crystal & symmetry & system & theory & remark & V/N [Å^3/atom] & measured \\
\hline
monoclinic TiSiN$_{2}$O & Cc & - & GGA-PBE & - & 14.4 & - \\
HfZr2TaSi4 & Pmm2 & - & GGA-PBE & - & 17.6 & - \\
trigonal Ga$_{4}$SeS$_{3}$ & P$\bar{3}$m1 & P-3m1 order with 0% unlike pairs & PET-OMat-S+D3(BJ) (machine-learned potential) & - & 22.2 & - \\
tetragonal IrWO$_{6}$ & P4/mmm & +2.4% uniaxial strain along [001] & r²SCAN & - & 13.8 & - \\
perovskite TaSrNO$_{2}$ & I4/mcm & - & MACE-MPA-0 (machine-learned potential) & - & 13.4 & - \\
rhombohedral ScB$_{4}$N$_{5}$ & R3m & - & SevenNet-0 (machine-learned potential) & - & 7.1 & - \\
orthorhombic Al$_{2}$TaTi & Pmmm & at 6 GPa & GGA-PBEsol & - & 15.4 & - \\
hexagonal CuLi$_{2}$AgS$_{2}$ & P$\bar{6}$m2 & - & DFT-LDA & - & 15.1 & - \\
rhombohedral InY$_{3}$N$_{4}$ & R$\bar{3}$m & -2.4% biaxial strain in the (0001) plane & GGA-PBE & - & 13.8 & - \\
rhombohedral In$_{2}$PI & R3m & - & PET-OMAD-S+D3(BJ) (machine-learned potential) & - & 31.1 & - \\
dhcp Mg & P6$_{3}$/mmc & - & GGA-PBEsol & - & 22.6 & - \\
hexagonal NiMg$_{2}$ & - & at 15 GPa & EAM (force field) & doubtful: it relaxed to a cell whose proportions differ from the given one's by over 8% & 16.4 & NiMg2 (P6222) at ambient pressure: volume 17.25 Å³/atom (diffraction) \\
monoclinic Cu$_{3}$AgNi$_{2}$ & Pm & +1.2% biaxial strain in the (001) plane & DFT-LDA & - & 11.7 & - \\
tetragonal GeSn$_{4}$S$_{2}$Te$_{3}$ & I4mm & at 1 GPa & WC & - & 27.4 & - \\
hexagonal ZnC$_{6}$ & P6/mmm & - & GFN1-xTB (tight binding) & - & 15.0 & - \\
orthorhombic Pb$_{2}$Ni$_{2}$Fe & Pnma & - & GGA-PBE & - & 17.1 & - \\
rhombohedral Na$_{5}$F$_{3}$Cl$_{2}$ & R$\bar{3}$m & at 3 GPa & GGA-PBEsol & - & 14.9 & - \\
trigonal V$_{2}$SeTe$_{3}$ & P3m1 & - & PBE+D3(BJ) & - & 22.7 & - \\
orthorhombic AlTi$_{2}$LaO$_{6}$ & Pmn2$_{1}$ & - & GGA-PBEsol & - & 11.0 & - \\
monoclinic Mo$_{2}$W$_{2}$Se$_{3}$Te$_{5}$ & Pm & +0.5% uniaxial strain along [010] & rev-vdW-DF2 & - & 24.8 & - \\
rhombohedral Zn$_{4}$CdS$_{5}$ & R3m & - & GGA-PBEsol & - & 20.3 & - \\
MgScGaSnN4 & Pm & +2.4% biaxial strain in the (100) plane & PW91 & - & 14.3 & - \\
trigonal Ge$_{5}$Si & P$\bar{3}$m1 & -1% biaxial strain in the (0001) plane & GFN1-xTB (tight binding) & - & 23.7 & - \\
cubic Laves phase Zn$_{2}$Mg & - & - & GGA-PBEsol & - & 15.9 & Zn2Mg (P63/mmc): volume 16.23 Å³/atom (diffraction) \\
NbN & Fm-3m & - & PET-OMAD-S (machine-learned potential) & - & 10.5 & volume 10.52 Å³/atom (diffraction) \\
antiperovskite Na$_{3}$OCl & - & -1% biaxial strain in the (001) plane & MACE-MPA-0+D3(BJ) (machine-learned potential) & - & 17.9 & unstrained Na3OCl (Pm-3m): volume 18.18 Å³/atom (diffraction) \\
monoclinic Mo$_{4}$SSe$_{3}$Te$_{4}$ & Pm & -0.8% uniaxial strain along [010] & r2SCAN+rVV10 & - & 22.7 & - \\
wurtzite CdS & P63mc & at 4 GPa & rev-vdW-DF2 & - & 24.6 & CdS (P63mc) at ambient pressure: volume 25.12 Å³/atom (diffraction) \\
monoclinic SnPdAu$_{2}$ & C2/m & at 0.5 GPa & GGA-PBE & - & 19.1 & - \\
wurtzite AlAs & P6$_{3}$mc & - & PBE+D3(BJ) & - & 22.8 & AlAs (F-43m): volume 22.67 Å³/atom (diffraction) \\
cubic Ti & Im$\bar{3}$m & - & r²SCAN & - & 17.2 & volume 17.68 Å³/atom (298 K, diffraction) \\
tetragonal SnTiCaPbO$_{6}$ & I$\bar{4}$ & - & SevenNet-0 (machine-learned potential) & - & 12.7 & - \\